* AgAuHf, (110)-oriented slab, ≈8 Å thick, Ag → Cu substitution at the outermost Ag sites: r²SCAN work function 4.33 eV
* Au2Bi3 [P63/mmc], neutral H interstitial, 30-atom cell: GGA-PBEsol density of states within about 0.4 eV of the Fermi level 0.366 states/eV per atom
* Hf<sub>5</sub>K<sub>4</sub>O<sub>12</sub> [P-3m1], neutral K monovacancy (site 2 of 2), 42-atom host supercell: r²SCAN (remark: doubtful: the moment doesn't fit the electron count, so bands are partly filled on this k-mesh) calculated widest gap near the Fermi level 3.525 eV, calculated gap between filled and empty levels 0.000 eV
* (001)-oriented AsPd<sub>8</sub>Zn<sub>2</sub> surface [Immm], film thickness 6.6 Å: r2SCAN+SOC work function 4.94 eV
* NaAlI4 [I-4]: LDA hole mass (harmonic mean over directions) 2.193 m_e
* (11-20)-oriented NTaW surface [P3m1], film thickness 4.6 Å: PET-OMAD-S (machine-learned potential) surface energy 2.72 J/m²
* Ba2AuP [R-3m], (11-20) surface, 13.9 Å film: GGA-PBEsol surface energy 0.61 J/m²
* GeIrZn<sub>2</sub>, (0001)-oriented slab, film thickness ~8 Å, plane indexed on the ordered lattice, Hg replacing the outermost Zn atoms: LDA density of states within about 0.2 eV of the Fermi level 0.465 states/eV per atom
* LaAlGeO5 [C2/c], neutral O vacancy (next to 1 Ge), 48-atom cell, from the pure elements: r²SCAN defect formation energy 3.80 eV
* Pd3AuTe8 [C2/m], As substituting for Au, 1 in 4: r²SCAN lattice constant a 10.48 Å, lattice constant b 8.181 Å, lattice constant c 8.811 Å, mean distance from the doped site to its 6 nearest neighbours 2.863 Å, change in volume per atom -0.090 %
* TaPt2Al5 [Fmmm]: PET-OMat-S (machine-learned potential) volume 15.7 Å³ per atom
* Co<sub>3</sub>Ta<sub>4</sub> [P6/mmm]: GGA-PBEsol density of states within about 0.4 eV of the Fermi level 1.073 states/eV per atom
* As<sub>3</sub>Y<sub>5</sub> [P6<sub>3</sub>/mcm], Hf-on-Y substitution (15-fold site), 1 of 20 replaced: GGA-PBEsol substitution energy 1.05 eV
* CdHg2SeTe2 [Cm], neutral Se vacancy, 36-atom cell, from the pure elements: GGA-PBEsol defect formation energy 2.05 eV
* Hg<sub>2</sub>MgSe<sub>5</sub>Zn<sub>2</sub> [I-4m2]: PBEsol+D3(BJ) hole mass (harmonic mean over directions) 0.103 m_e
* (11-20)-oriented GeMoRu surface [P-6m2], film thickness 10.5 Å: r²SCAN mean distance to the nearest neighbour 2.525 Å, distance between the film's outermost nuclei 8.961 Å, shortest distance between two atoms 2.412 Å
* InRh<sub>4</sub>Se<sub>8</sub> [F-43m]: LDA density of states within about 0.4 eV of the Fermi level 0.555 states/eV per atom
* RuO2 [Pa-3], Rh substituting for Ru, 1 in 8: GGA-PBEsol substitution energy 0.39 eV
* Ir<sub>2</sub>Mg<sub>2</sub>Si [P4/mbm], neutral Si monovacancy, 40-atom host supercell: r²SCAN density of states within about 0.4 eV of the Fermi level 0.287 states/eV per atom
* NbSe<sub>4</sub>Te<sub>4</sub>W<sub>3</sub> [P3m1]: r²SCAN (remark: doubtful) density of states within about 0.4 eV of the Fermi level 0.244 states/eV per atom
* AlMoRu<sub>2</sub>, (110)-oriented slab, approximately 8 Å thick: GGA-PBEsol density of states within about 0.2 eV of the Fermi level 0.781 states/eV per atom
* BiPd<sub>2</sub>Te<sub>3</sub> [P-3m1]: rev-vdW-DF2 density of states within about 0.4 eV of the Fermi level 0.494 states/eV per atom
* YLuF6 [Fm-3m], neutral F vacancy, 32-atom cell: GGA-PBEsol mean outward shift of the defect site's first shell of neighbours -0.021 Å, largest shift of a host atom 0.039 Å
* Nb2VC2 [C2/m], (001) surface, 11.0 Å film: GGA-PBEsol work function 3.29 eV
* Sc6AlN7 [R-3]: AM05 calculated gap between filled and empty levels 0.103 eV
* BiHfSbZr [P-3m1]: HSE06 (remark: doubtful: it includes the strain energy of another functional's geometry) energy of formation -0.52 eV per atom
* ClI<sub>3</sub>In<sub>2</sub>RbTl [Pm]: PET-MAD-S 1.6 (machine-learned potential) bulk modulus 10 GPa
* β-Hf: HISS calculated band gap 0.00 eV [experimental value: Hf (phase not stated): band gap 0 eV (a metal, no gap)]
* (11-20)-oriented AlB<sub>3</sub>N<sub>4</sub> surface [R3m], film thickness 6.7 Å: PET-MAD-S 1.6 (machine-learned potential) surface energy 1.43 J/m²
* CaSiSr [P31m], neutral N interstitial, 27-atom supercell, referenced to the pure elements: PET-OMat-S (machine-learned potential) defect formation energy -1.26 eV
* (11-20)-oriented Al<sub>2</sub>C<sub>2</sub>Nb<sub>3</sub>Zr surface [P3m1], film thickness 7.8 Å: HSE06 (remark: doubtful: it includes the strain energy of another functional's geometry) surface energy 2.60 J/m²
* α-PbO2-type GeO<sub>2</sub>: SevenNet-l3i5 (machine-learned potential) volume 9.5 Å³ per atom [experimental value: GeO2 (P42/mnm): volume 9.22 Å³/atom (diffraction)]